Compound  Space group  Method  Longitudinal velocity of sound [km s⁻¹]  v_T [km s⁻¹]  Debye characteristic temperature [K]  lab value
EuZn2P2  P-3m1, No. 164  LDA  4.79  2.70  338  -
CsCl-type TmCd  -  LDA  3.40  1.74  199  -
ThCr2Si2-type LaPd2As2  -  r²SCAN  4.45  2.20  271  Debye temperature = 261 K (calorimetric, low-temperature specific heat)
zinc-blende gallium monoarsenide  F-43m, No. 216  SCAN  5.05  2.98  345  longitudinal speed of sound = 5.24 km/s, transverse speed of sound = 3.35 km/s (single crystal, 300 K, piezoelectrically active shear mode), Debye temperature = 344 K (zincblende, 300 K)
face-centered cubic palladium  -  revTPSS  4.81  2.19  295  longitudinal speed of sound = 4540 m/s, or 4.54 km/s (fcc, 293 K), transverse speed of sound = 1.958 km/s (298 K, quasi-isotropic), Debye temperature = 274 K (compiled low-temperature limit)
BaMn2Sb2  I4/mmm  RPBE  3.18  1.75  189  Debye temperature = 207 K (tetragonal ThCr2Si2-type, calorimetric, PPMS calorimetry)
3C-carborundum  F-43m, No. 216  BEEF-vdW  12.1  7.74  1148  longitudinal speed of sound = 11.2 km/s (cubic), Debye temperature = 1200 K (3C, 300 K); SiC (phase not stated): transverse speed of sound = 7220 m/s (ceramic, sintered, high density plate, ultrasound)
A15 Cr3Ir  -  BEEF-vdW  5.50  3.06  429  Debye temperature = 449 K (A15)